Calculated properties

When LaY3Al8 (P-4m2) is calculated with DFT-PBE, the density of states within about 0.4 eV of the Fermi level is 0.530 states/eV per atom.
We ran PET-OMAD-S (machine-learned potential) on a sheet of GaSe (+1.5% uniaxial strain along a shortest lattice vector) and found that its lowest optical phonon at the zone centre (negative if imaginary) is 48.41 cm⁻¹.
We ran GFN1-xTB (tight binding) on PdNi$_3$Si$_4$ (#6) ((100)-plane biaxial strain: -1%) (remark: doubtful: it relaxed to a cell whose proportions differ from the given one's by over 8%) and found that its volume is 14.3 Å³/atom.
When BaGa$_2$As$_2$ (#14) ((010)-plane biaxial strain: -1.5%) is calculated with PET-OMAD-S (machine-learned potential), the volume is 24.7 Å³/atom. Measurements on unstrained BaGa2As2 (P21/c) find a volume of 25.62 Å³/atom (200 K, diffraction).